First-principles data

Calculations on monoclinic Zr$_{3}$NbMn$_{8}$ in Cm with r²SCAN yield a volume of 16.1 Å³/atom.

With r²SCAN, we obtain for monoclinic Ta$_{2}$Cr$_{3}$B$_{4}$ in P2$_{1}$/c a volume of 9.9 Å³/atom.

Calculations on tetragonal Ca$_{2}$InGa$_{7}$ in P-4m2 with r²SCAN yield a volume of 20.9 Å³/atom.

Calculations on monoclinic MnFeBr$_{4}$ in C2/m with r2SCAN+U+rVV10 yield a volume of 26.2 Å³/atom.

With r²SCAN, we obtain for HfCo4Cu in F-43m a volume of 12.6 Å³/atom.

With r2SCAN+rVV10, we obtain for monoclinic P$_{2}$H in C2/m a volume of 16.9 Å³/atom.

With r²SCAN, we obtain for orthorhombic BaCaV$_{2}$O$_{7}$ in Pnma a volume of 15.1 Å³/atom.

Calculations on monoclinic Na$_{2}$LaPuO$_{6}$ in P2$_{1}$/c with r²SCAN yield a volume of 14.4 Å³/atom.

Calculations on SrAgGa6 in P4/mmm with r²SCAN yield a volume of 20.3 Å³/atom.

With r2SCAN+rVV10, we obtain for C9H3F5O2 in P-1 a volume of 10.3 Å³/atom. As measured, it has a volume of 10.88 Å³/atom (100 K, diffraction).

Calculations on orthorhombic Y$_{5}$Pt$_{2}$In$_{4}$ in Pbam with r²SCAN yield a volume of 24.4 Å³/atom.

With r²SCAN, we obtain for monoclinic ScHf$_{3}$Mn$_{8}$ in Cm a volume of 16.1 Å³/atom.

With r2SCAN+U, we obtain for triclinic BaAgCoF$_{6}$ in P1 a volume of 13.8 Å³/atom.

Calculations on trigonal CaY$_{2}$Ag$_{3}$ in P-3m1 with r²SCAN yield a volume of 24.1 Å³/atom.

With r²SCAN, we obtain for orthorhombic Nb$_{5}$Mo in Cmmm a volume of 17.6 Å³/atom.

Calculations on Cs2BaNb2O7 in C2/m with r²SCAN yield a volume of 16.7 Å³/atom.

With r²SCAN, we obtain for monoclinic TiMo$_{3}$ in P2$_{1}$/m a volume of 15.6 Å³/atom.

Calculations on monoclinic Ca$_{3}$UZr$_{2}$P$_{6}$ in C2/m with r²SCAN yield a volume of 22.1 Å³/atom.

With r2SCAN+rVV10, we obtain for triclinic C$_{5}$H$_{11}$Cl$_{2}$NO$_{2}$PtS in P1 a volume of 10.7 Å³/atom. As measured, C5H11Cl2NO2PtS (P1) has a volume of 11.08 Å³/atom (130 K, diffraction).

With r²SCAN, we obtain for Ag3NpSe4 in C2/m a volume of 23.0 Å³/atom.

Calculations on tetragonal Sr$_{2}$Rh$_{3}$CuAs$_{4}$ in P-4m2 with r²SCAN yield a volume of 18.9 Å³/atom.

With r2SCAN+U+rVV10, we obtain for monoclinic KLiVCl$_{6}$ in C2 a volume of 25.6 Å³/atom.

With r2SCAN+rVV10, we obtain for Ba2Au4SnSb3 in P-4m2 a volume of 26.2 Å³/atom.

Calculations on orthorhombic Er$_{2}$HfS$_{5}$ in Pnma with r²SCAN yield a volume of 19.8 Å³/atom.

Calculations on monoclinic Ba$_{5}$In$_{2}$ in C2/c with r²SCAN yield a volume of 48.7 Å³/atom.

Calculations on YCu4Zn8 in I4/mmm with r²SCAN yield a volume of 14.2 Å³/atom.

With r²SCAN, we obtain for monoclinic Li$_{3}$Al$_{2}$RhO$_{6}$ in C2/m a volume of 8.5 Å³/atom.

Calculations on Ho3Pt2Ga9 in Immm with r²SCAN yield a volume of 18.0 Å³/atom.

With r²SCAN, we obtain for Li7USe6 in R3 a volume of 21.4 Å³/atom.

Calculations on monoclinic LiCuZrTe$_{3}$ in C2/m with r2SCAN+rVV10 yield a volume of 26.1 Å³/atom.

With r²SCAN, we obtain for triclinic Bi$_{2}$CuVO$_{7}$ in P-1 a volume of 13.6 Å³/atom.

With r2SCAN+U, we obtain for cubic Rb$_{2}$AcPuO$_{6}$ in Fm-3m a volume of 17.9 Å³/atom.